Calculated properties

orthorhombic Ni1 Sr3 Zn2 (space group Pnma) by r²SCAN+rVV10 => volume 28.9 Å³/atom
tetragonal Ga3 Ta5 (space group I4/mcm) by r²SCAN => volume 16.6 Å³/atom
tetragonal Al21 Pd8 (space group I41/a) by r²SCAN => volume 15.5 Å³/atom
cubic Ag1 Te3 (space group Im-3m) by r²SCAN => volume 28.6 Å³/atom [measured: Ag1 Te3 (R3m): volume = 28.44 Å³/atom (diffraction)]
monoclinic As16 Mg16 P15 Sb1 Sn16 (space group C2) by HSEsol => volume 26.0 Å³/atom
olivine-type LiScGeO4 by r²SCAN => volume 11.3 Å³/atom
hexagonal Ni1 Y1 Zn1 (space group P-62m) by r²SCAN => volume 17.6 Å³/atom
orthorhombic In5 P3 S3 (space group Pmm2) by r²SCAN+rVV10 => volume 26.2 Å³/atom
tetragonal Al2 P1 Sb1 (space group I-42d) by HSE06 => volume 24.5 Å³/atom
tetragonal Hf2 Si1 (space group I4/mcm) by r²SCAN => volume 18.5 Å³/atom
rhombohedral B4 Er1 Fe3 O12 (space group R32) by r²SCAN+U => volume 9.9 Å³/atom [measured: volume = 10.03 Å³/atom (296 K, diffraction)]
rhombohedral Bi1 Cs1 Te2 (space group R-3m) by r²SCAN+rVV10 => volume 40.4 Å³/atom
rhombohedral Br1 Cu1 O2 Sr2 (space group R-3m) by r²SCAN => volume 22.2 Å³/atom [measured: volume = 22.21 Å³/atom (diffraction)]
monoclinic Ba1 Pd5 Si12 (space group C2/m) by r²SCAN => volume 17.1 Å³/atom
orthorhombic Al4 Fe1 Tc3 (space group Pmma) by r²SCAN => volume 13.9 Å³/atom
NiS2O6F2 (space group P-3) by r²SCAN+U+rVV10 => volume 12.6 Å³/atom
inverse perovskite Eu3PbO by r²SCAN => volume 25.3 Å³/atom
monoclinic Al1 Ge2 O7 Tb1 (space group P21/c) by r²SCAN+rVV10 => volume 11.6 Å³/atom
A-site-ordered perovskite SrCu3Fe4O12 by r²SCAN => volume 9.7 Å³/atom
Ca2TeS (space group I-42d) by r²SCAN+rVV10 => volume 31.2 Å³/atom
monoclinic Ba1 O2 Sn1 (space group P21/c) by r²SCANh => volume 19.7 Å³/atom
orthorhombic Al1 C2 Nb4 (space group Cmcm) by r²SCAN+rVV10 => volume 14.0 Å³/atom
monoclinic Cu1 Nb2 Si2 (space group C2/m) by r²SCAN => volume 14.5 Å³/atom
rhombohedral Mg1 O3 Sn1 (space group R32) by r²SCAN => volume 11.2 Å³/atom
Na3Ga3Te2O12 (space group Ia-3d) by r²SCAN => volume 11.8 Å³/atom
monoclinic Al1 Ga3 N4 (space group Pm) by r²SCAN+rVV10 => volume 11.1 Å³/atom
cubic Mn1 Pt1 Sb1 (space group F-43m) by r²SCAN => volume 20.0 Å³/atom [measured: volume = 19.96 Å³/atom (diffraction)]
hexagonal N3 Sc4 Sn1 (space group P63/mmc) by r²SCAN => volume 14.1 Å³/atom
cubic Fe13 Si3 (space group Pm-3m) by r²SCAN => volume 11.3 Å³/atom
Sc4Ge3 (space group I-43d) by r²SCAN+rVV10 => volume 19.9 Å³/atom
Sc2GeTe4 (space group C2/m) by r²SCAN+rVV10 => volume 29.6 Å³/atom
rhombohedral Ac1 Bi16 O48 Sc15 (space group R3) by r²SCANh => volume 14.1 Å³/atom